DFT results

Within MACE-MPA-0 (machine-learned potential), HfNb2Mo3 (Cmmm) is found to have a compression modulus of 227 GPa.
Within rVV10, trigonal VTaCSe$_2$ (P3m1) is found to have a compression modulus of 69 GPa.
tetragonal YNbSi (P4/nmm) was studied in PBEsol (remark: without LO-TO splitting), where its ω$_{max}$(Γ) equals 319 cm^-1.
Within PET-OMat-S (machine-learned potential), cubic Nb$_6$MoPt (Pm$\bar{3}$) is found to have a G$_{VRH}$ of 60.09 GPa, a Young's modulus (Voigt–Reuss–Hill average) of 163.0 GPa, a single-crystal elastic constant C11 of 317.7 GPa, a single-crystal elastic constant C12 of 125.2 GPa, a single-crystal elastic constant C44 of 43.42 GPa and a ν$_{VRH}$ of 0.356.
Within PBEsol, Mg2GeO4 (Fd-3m) (+2.4% uniaxial strain along [001]) is found to have a volume per atom of 10.2 Å³ per atom. Experiment gives unstrained Mg2GeO4 (Fd-3m) a volume of 10.01 Å³/atom (diffraction).
Within r2SCAN, orthorhombic WS$_3$ (Pmma) is found to have a volume per atom of 29.9 Å³ per atom.
Within r2SCAN, cubic MgF$_2$ (Pa$\bar{3}$) is found to have a volume per atom of 9.9 Å³ per atom. In experiments on MgF2 (P42/mnm), the volume is 10.73 Å³/atom (diffraction).
Within MACE-MPA-0+D3(BJ) (machine-learned potential), rhombohedral As$_4$Se$_3$ (R$\bar{3}$m) (at 6 GPa) is found to have a volume per atom of 20.3 Å³ per atom.
Within r2SCAN, monoclinic AuSn$_2$Sb (C2/m) is found to have a DOS within ~0.4 eV of E$_F$ of 0.420 states/eV per atom.
Within PBEsol, tetragonal LaMo$_2$Ga$_2$C (P4/mmm) (on the lattice of LaMo2Si2C) is found to have a lowest Γ-point phonon frequency excluding acoustic modes (imaginary reported as negative) of 136.6 cm^-1.
Within LDA, V6PtZn (Pm-3) is found to have a volume per atom of 12.9 Å³ per atom.
tetragonal V$_3$Mn$_2$Pd (P4/mmm) was studied in HSE06, where its DOS within ~0.4 eV of E$_F$ equals 0.466 states/eV per atom.
orthorhombic Cs$_2$Pb$_2$I$_2$Cl$_3$Br (Amm2) (+5.4% shear strain between [100] and [001]) was studied in HSE06, where its theoretical minimum direct band gap equals 2.393 eV, its strain-induced change in total energy equals 1.780 meV per atom and its shear stress σ$_s$ equals 0.253 GPa.
Within r²SCAN+D3(BJ), triclinic GaBr$_2$I (P$\bar{1}$) is found to have a directionally averaged hole effective mass (harmonic mean) of 0.973 m_e.
Na4LiI5 (R-3m) was studied in PBEsol, where its volume per atom equals 31.4 Å³ per atom.
Within r2SCAN, rhombohedral CsRbSn$_2$O$_3$ (R$\bar{3}$m) (at 4.5 GPa) (remark: doubtful) is found to have a relative permittivity ε$_r$ (electronic contribution, averaged over directions) of 4.942 and an isotropically averaged refractive index n(λ → ∞) of 2.223.
Within PET-MAD-S 1.6 (machine-learned potential), orthorhombic La$_2$PdSi$_3$ (Pmm2) (+3% biaxial strain in the (001) plane, other dimensions held) is found to have a strain-induced change in total energy of 18.15 meV per atom and a mean in-plane stress σ$_∥$ (positive = tensile) of 4.172 GPa.
Y6C2NO3 (C2/m) (at 4 GPa) was studied in SevenNet-0 (machine-learned potential), where its volume per atom equals 14.7 Å³ per atom.
monoclinic Sb$_2$SeTe$_2$ (C2/m) was studied in PBEsol+D3(BJ), where its volume per atom equals 28.2 Å³ per atom. In experiments on Sb2SeTe2 (R-3m), the volume is 30.32 Å³/atom (302 K, diffraction).
Within PBEsol, sphalerite-type CdSe (remark: without LO-TO splitting) is found to have an ω$_{max}$(Γ) of 168 cm^-1. When it is measured, the zone-centre TO phonon is 169 cm⁻¹ (zincblende, 300 K).
monoclinic Zr$_2$TaC$_2$ (C2/c) was studied in r2SCAN, where its ⟨d⟩ from the Zr site to its 4 NNs equals 2.331 Å.
orthorhombic Ba$_2$Mn$_2$FeCoP$_4$ (C222) was studied in PBEsol+SOC (remark: doubtful: it includes the strain energy of another functional's geometry), where its ΔE$_{mix}$ vs. I$\bar{4}$m2 BaMnCoP$_2$ and I$\bar{4}$m2 BaMnFeP$_2$ equals -57.08 meV per atom.
Within optB88-vdW, ZrTiGe (I4/mmm) is found to have a volume per atom of 18.2 Å³ per atom.
Within LAK, HfFeGa5 (P4/mmm) (-1.2% uniaxial strain along [100]) is found to have a DOS within ~0.2 eV of E$_F$ of 0.317 states/eV per atom.
Cl₄InK₂Rb (P2/m) was studied in PBEsol, where its G$_{VRH}$ equals 8.60 GPa, its Young's modulus (Voigt–Reuss–Hill average) equals 22.45 GPa, its ν$_{VRH}$ equals 0.304, its longitudinal acoustic velocity (polycrystalline average) equals 3.334 km/s and its isotropic aggregate V$_S$ equals 1.768 km/s.
Within PET-OMAD-S (machine-learned potential), rhombohedral Ga$_4$Al$_3$N$_7$ (R3m) is found to have a volume per atom of 11.0 Å³ per atom.
Within B3PW91, tetragonal Ga$_2$Se$_2$Te (I4$_1$md) (-0.5% uniaxial strain along [001]) is found to have a volume per atom of 29.7 Å³ per atom. In the lab, unstrained Ga2Se2Te (I41md) shows a volume of 28.26 Å³/atom (diffraction).
Within PBEsol, orthorhombic MgCuVO$_4$ (Cmcm) is found to have a static k value of 12.1.
InZn3GaSe6 (R3m) was studied in rVV10, where its compression modulus equals 49 GPa.
Within Stillinger-Weber (force field), orthorhombic CdZn$_3$Te$_2$Se$_2$ (Pmm2) is found to have a compression modulus of 64 GPa.
Within PBEsol, trigonal MgCd$_2$SSe$_2$ (P3m1) is found to have a volume per atom of 20.8 Å³ per atom.
MgCdZnTe3 (Imm2) was studied in PBEsol (remark: doubtful), where its static k value equals 10.3.